First-principles data

Calculations on Mn3Fe3Ge2 [P-6m2] (-4.5% uniaxial strain along [0001]) with DFT (PBE) yield a magnetization M of 1.33 Bohr magnetons per atom. With DFT (PBE), we obtain for CoSe [P6_3/mmc, #194] (remark: doubtful) a magnetization M of 0.09 Bohr magnetons per atom. Calculations on PbHgMn2 [P4/mmm, #123] with DFT (PBEsol) (remark: not the ground state) yield a magnetization M of 1.96 Bohr magnetons per atom. Calculations on MnB4O7 [Pmn2_1, #31] with r2SCAN meta-GGA yield a magnetization M of 0.42 Bohr magnetons per atom. Experiment gives FeF2 (amorphous) a saturation moment per atom of 1.3 μB (film, approximate; saturated at high field, below 21 K, magnetization). With PBE+D2, we obtain for rutile FeF2 [P42/mnm] a magnetization M of 0.00 Bohr magnetons per atom. With DFT (PBE), we obtain for Fe2CdSr3O6 [C2/m, #12] a magnetization M of 0.55 Bohr magnetons per atom. Calculations on VInRbO4 [Imm2, #44] with r2SCAN meta-GGA yield a magnetization M of 0.00 Bohr magnetons per atom. With r2SCAN meta-GGA, we obtain for SnCdCu2O4 [P-3m1, #164] (at 4 gigapascals) a magnetization M of 0.07 Bohr magnetons per atom. Calculations on Na2CoGeO4 [Pmn21] (-2% biaxial strain in the (100) plane) with DFT (PBEsol) yield a magnetization M of 0.38 Bohr magnetons per atom. With DFT (PBEsol), we obtain for 2H-MnBaO3 [P6_3/mmc, #194] ((10-10) plane strained biaxially by +1%) (remark: not the ground state) a magnetization M of 0.60 Bohr magnetons per atom. Calculations on VLi2Se2 [Fmm2, #42] ((001) plane strained biaxially by +2%) with PW91 yield a magnetization M of 0.60 Bohr magnetons per atom. With DFT-LDA, we obtain for Mn3Co3Sn2 [P-4m2] a magnetization M of 1.33 Bohr magnetons per atom. With DFT-LDA, we obtain for CuFeSi2 [Pmn2_1, #31] a magnetization M of 0.23 Bohr magnetons per atom. Calculations on Cr3P2O8 [P2_1/c, #14] with PBE+U yield a magnetization M of 0.31 Bohr magnetons per atom. Calculations on Pd4Mn3O6F6 [I-43m, #217] with r2SCAN meta-GGA yield a magnetization M of 0.24 Bohr magnetons per atom. With WC, we obtain for NaCl-type ErP (remark: not the ground state) a magnetization M of 1.39 Bohr magnetons per atom. Measurements on Fe2Y (Fd-3m) find a saturation moment per atom of 0.9667 μB (4.2 K, saturation magnetization). With DFT (PBE), we obtain for C15 Fe2Y [Fd-3m, #227] a magnetization M of 1.05 Bohr magnetons per atom. Calculations on LaTiRu2O6 [R3] with DFT (PBE) yield a magnetization M of 0.10 Bohr magnetons per atom. With r2SCAN meta-GGA, we obtain for AlNiLiF6 [P321, #150] a magnetization M of 0.22 Bohr magnetons per atom. With r2SCAN meta-GGA, we obtain for Fe3CoNi2 [C2/m] (+2% uniaxial strain along [001]) a magnetization M of 1.92 Bohr magnetons per atom. With r2SCAN meta-GGA, we obtain for VKRb2F6 [Fm-3m, #225] a magnetization M of 0.20 Bohr magnetons per atom. With WC, we obtain for NiCo5Ge3Si3 [Imm2, #44] a magnetization M of 0.18 Bohr magnetons per atom. Calculations on a sheet of CuF2 (+2.4% biaxial strain in its plane) with r2SCAN meta-GGA yield a magnetization M of 0.33 Bohr magnetons per atom. Calculations on IrRhCo2 [Cm] (+1% uniaxial strain along [010]) with TPSS yield a magnetization M of 0.72 Bohr magnetons per atom.